Experiment gives unstrained Li3P (P63/mmc) a volume of 14.63 Å³/atom (167 K, diffraction). Within CHGNet 0.3.0 (machine-learned potential), hexagonal Li3P (space group P63/mmc) (+2% biaxial strain in the (0001) plane) is found to have a volume of 15 Å³/atom.